Simulation summary

| Formula | Space group | System | Method | Result | experiment |
|---|---|---|---|---|---|
| Gd3MnAlS7 | P63 | - | PBE+U | lattice constant a 9.791 Å; lattice constant c 6.164 Å | a = 9.715, c = 6.12 Å |
| Zr2PbO3 | P-6m2 | - | GGA-PBEsol | lattice constant a 3.135 Å; lattice constant c 10.11 Å; density 8.444 g/cm³; mean distance to the nearest neighbour 2.327 Å | - |
| In5Ga3Se5S3 | Pm | - | r²SCAN+D3(BJ) | lattice constant a 6.710 Å; lattice constant b 3.849 Å; lattice constant c 16.42 Å; density 4.990 g/cm³; mean distance to the nearest neighbour 2.490 Å; β of the conventional cell 90.09 ° | - |
| V4CN3 | P3m1 | -1.5% uniaxial strain along [11-20] | r²SCAN | lattice constant a 3.041 Å; lattice constant c 10.86 Å; density 4.974 g/cm³; mean distance to the nearest neighbour 1.884 Å; shortest distance from N to its first shell of neighbours 1.862 Å; longest distance from N to its first shell of neighbours 1.944 Å | - |
| TaNbN2 | P3m1 | - | r²SCAN | lattice constant a 3.157 Å; lattice constant c 18.16 Å; density 9.595 g/cm³; mean distance to the nearest neighbour 1.972 Å; shortest distance from N to its first shell of neighbours 1.958 Å; longest distance from N to its first shell of neighbours 2.122 Å | - |
| TiWO5 | Pm | +2% biaxial strain in the (001) plane | r²SCAN | lattice constant a 6.267 Å; lattice constant b 3.782 Å; lattice constant c 7.271 Å; density 6.015 g/cm³; mean distance to the nearest neighbour 1.877 Å; shortest distance from Ti to its first shell of neighbours 1.895 Å | - |
| TaGaP | P-62m | - | GGA-PBEsol | lattice constant a 6.908 Å; lattice constant c 3.342 Å; density 10.16 g/cm³; mean distance to the nearest neighbour 2.583 Å | - |
| BaCuBi | P6_3/mmc | at 1 GPa | r²SCAN | lattice constant a 4.693 Å; lattice constant c 9.497 Å; density 7.516 g/cm³; mean distance to the nearest neighbour 3.007 Å | BaCuBi (P63/mmc) at ambient pressure: a = 4.726, c = 9.438 Å (diffraction) |